## monoclinic silver orthovanadate, geometry optimized with r2SCAN
HSE06 with spin-orbit coupling results
calculated band gap: 2.03 eV

## CeN [Fm-3m]
MS2 results
Ce spin moment: 0.56 μB

## Cs2TeI6 [Fm-3m]
MS2 results
cell volume per atom: 46.5 Å³ per atom

## Mn₃Al₂Si₃O₁₂ [Ia3̄d]
HSEsol results
cell volume per atom: 9.6 Å³ per atom
lab value: volume 9.79 Å³/atom (261 K, diffraction)

## K3Cu3Th2S7 [Cmcm], on the r2SCAN structure
PBEsol-1/2 results
calculated direct band gap: 2.77 eV
lab value: optical gap 2.49 eV (at an unstated temperature, by optical spectroscopy)

## CoSb2O6 [P42/mnm]
HSEsol results
heat of formation: -1.55 eV per atom

## inverse spinel cobalt gallate [Imma]
rev-vdW-DF2 results
remark: in its own antiferromagnetic order
total magnetic moment per atom: 0.00 μ_B/atom

## In₂BP₃O₁₂ [P6₃/m]
BEEF-vdW results
calculated direct band gap: 3.89 eV

## spinel LiTi₂O₄ [Fd3̄m]
vdW-DF3-opt2 results
Ti spin moment: 0.00 μB

## EuMnO3 [Pnma]
r²SCAN+D3 results
Eu spin moment: 6.28 μB
Mn spin moment: 3.03 μB

## BaZnOS (barium zinc oxysulfide) [Cmcm]
revPBE+D3 results
heat of formation: -1.84 eV per atom

## spinel cadmium chromium selenide
SCAN results
cell volume per atom: 22.4 Å³ per atom
lab value: volume 22.07 Å³/atom (diffraction)